DFT results

Compound & Space group & System & Functional & Remark & Highest zone-center phonon [cm-1] & experiment \\
\hline
SrAuP & I-4m2 & - & DFT (PBEsol) & without LO-TO splitting & 309 & - \\
W$_2$RuCu & P4/mmm & - & PET-OMat-S (machine-learned potential) & without LO-TO splitting & 213 & - \\
AgAuI$_4$ & C2/m & - & rev-vdW-DF2 & without LO-TO splitting & 169 & - \\
K7Au5Sb4O16 & P2 & - & r2SCAN meta-GGA & without LO-TO splitting & 648 & - \\
Hf$_3$TaBi$_2$As$_2$ & P3m1 & - & DFT (PBEsol) & without LO-TO splitting & 268 & - \\
NbPdNO & P4/nmm & - & HSE06 hybrid DFT & without LO-TO splitting & 653 & - \\
Ti$_6$Ga$_2$S & Fm$\bar{3}$m & - & DFT (PBEsol) & without LO-TO splitting & 507 & - \\
RhCo$_7$ & P$\bar{6}$m2 & - & DFT (PBEsol) & without LO-TO splitting & 292 & - \\
CuSc4AlTe8 & P-42m & - & PET-OMat-S (machine-learned potential) & without LO-TO splitting & 294 & - \\
CO$_2$ & Pnma & at 4 GPa & HSE06+D3 & without LO-TO splitting & 2501 & CO2 (alpha-CO2 (cubic), Pa-3): highest zone-centre phonon = 2344 cm⁻¹ (film, 65 K, infrared transmission spectroscopy) \\
Mg2ZrCu & Cmcm & - & SevenNet-l3i5 (machine-learned potential) & without LO-TO splitting & 261 & - \\
ZrPdAl & Imma & - & EAM (force field) & without LO-TO splitting & 383 & - \\
Li$_4$IrO$_4$ & I4/m & - & SevenNet-l3i5 (machine-learned potential) & not the ground state; without LO-TO splitting & 679 & - \\
Sc$_2$Ni$_2$S$_7$ & Fd$\bar{3}$m & - & PET-OMAD-S (machine-learned potential) & without LO-TO splitting & 376 & - \\
NiCoSn8 & C222 & - & PET-OMat-S (machine-learned potential) & without LO-TO splitting & 180 & - \\
Ga$_5$NAs$_3$Sb & R3m & - & PET-OMat-S (machine-learned potential) & without LO-TO splitting & 546 & - \\
Hf3Mo2C3N2 & I4/mmm & - & SevenNet-0 (machine-learned potential) & without LO-TO splitting & 527 & - \\
MgPt$_5$Al$_4$ & P4/mmm & - & r2SCAN meta-GGA & without LO-TO splitting & 337 & - \\
HfTi$_2$Al$_2$N$_5$ & R$\bar{3}$m & - & PET-OMat-S (machine-learned potential) & without LO-TO splitting & 696 & - \\
MnCu2Sb & Fm-3m & - & DFT (PBEsol) & without LO-TO splitting & 162 & - \\
MnFe$_3$P$_4$ & Pmm2 & - & PET-OMat-S (machine-learned potential) & without LO-TO splitting & 380 & - \\
Mo$_2$OsTe$_4$ & P$\bar{1}$ & - & DFT (PBEsol) & without LO-TO splitting & 289 & - \\
LiAg$_2$TaSe$_4$ & P$\bar{4}$2m & - & r2SCAN meta-GGA & without LO-TO splitting & 393 & - \\
CoNi3Ge2Si2 & Amm2 & - & SevenNet-0 (machine-learned potential) & without LO-TO splitting & 384 & - \\